First-principles data

PET-MAD-S 1.6+D3(BJ) (machine-learned potential) run on C6H11Cl3O2 (P21/c), at 4 GPa finished: volume = 8.4 Å³/atom; vs experiment: C6H11Cl3O2 (P21/c) at ambient pressure: volume 10.45 Å³/atom (223 K, diffraction)
PBEsol run on GeSc2S2Te2 (#44) finished: volume = 24.0 Å³/atom
r2SCAN+rVV10 run on Ge3Bi2Se2Te4 (#160) finished: volume = 28.7 Å³/atom
rev-vdW-DF2 run on PdHBr6 (#12) finished: volume = 26.0 Å³/atom
HSE06 run on MoFeIr2 (#123), ε_[001] = +2.4%, uniaxial finished: volume = 13.4 Å³/atom
r2SCAN+rVV10 run on Pt3SSe2Te3 (#156) finished: volume = 22.7 Å³/atom
rVV10 run on C4H4GaI3N2 (#2), 6 GPa finished: volume = 15.1 Å³/atom; vs experiment: C4H4GaI3N2 (P-1) at ambient pressure: volume 19.56 Å³/atom (123 K, diffraction)
PET-OMat-S (machine-learned potential) run on In5AlP5Sb (#156), ε_[1-100] = +2%, uniaxial finished: volume = 27.1 Å³/atom
PET-OMAD-S (machine-learned potential) run on MgAl10O16 (R3m) finished: volume = 9.4 Å³/atom
r2SCAN run on InCuGa2O4 (#187) finished: volume = 11.8 Å³/atom
HSE06 run on ordered MgS0.2Se0.8 (#71) finished: volume = 19.7 Å³/atom
rigid-ion Morse (force field) run on Ca2SnO4 (#55), ε_biax = +1% in the (100) plane finished: volume = 13.3 Å³/atom; vs experiment: unstrained Ca2SnO4 (Pbam): volume 13.02 Å³/atom (diffraction)
r2SCAN run on L21 AuAgZn2 finished: volume = 15.5 Å³/atom; vs experiment: volume 15.60 Å³/atom (diffraction)
PBEsol run on MgAu2CoC (#123) finished: volume = 14.0 Å³/atom
r2SCAN run on La2Pt2In (#127) finished: volume = 24.8 Å³/atom
PBEsol run on Ba2LaCoO6 (#225), ε_biax = -1% in the (001) plane finished: volume = 14.2 Å³/atom
PBEsol run on V3PO7 (#160), parallel spin alignment finished: volume = 11.5 Å³/atom
PET-OMAD-S (machine-learned potential) run on Ag2InBS4 (#82) finished: volume = 19.6 Å³/atom
r2SCAN+rVV10 run on Mn5Pt4Au (#123) (remark: not the ground state) finished: volume = 15.1 Å³/atom
HSE06 run on PbMgSe2 (#26) finished: volume = 31.6 Å³/atom
HSE06 run on Nb3V2W3 (#71) finished: volume = 15.9 Å³/atom
PBEsol run on Co4FePtNi12 (P-1) finished: volume = 10.7 Å³/atom
PET-MAD-S 1.6 (machine-learned potential) run on Hf2Si3C2Ge3 (R3m) finished: volume = 17.8 Å³/atom
LDA run on Be4RuGe (F-43m) finished: volume = 9.2 Å³/atom
PBEsol run on Hf2Ir3Ni4 (#12) finished: volume = 14.3 Å³/atom
PBEsol run on Be2SnSiP4 (#82) finished: volume = 18.0 Å³/atom
PET-OMAD-S (machine-learned potential) run on Ag2MgS2 (#14) finished: volume = 19.1 Å³/atom
r2SCAN+rVV10 run on ZrWSe2Te2 (#164) finished: volume = 25.1 Å³/atom
r2SCAN run on AuCuFe2O4 (#187) finished: volume = 11.9 Å³/atom
r2SCAN+SOC run on RbNaPb2P2 (#156) finished: volume = 30.0 Å³/atom
r2SCAN run on Ta4W3Ru (Fmmm) finished: volume = 16.6 Å³/atom
PBEsol run on UPt4Ag (#216) finished: volume = 17.1 Å³/atom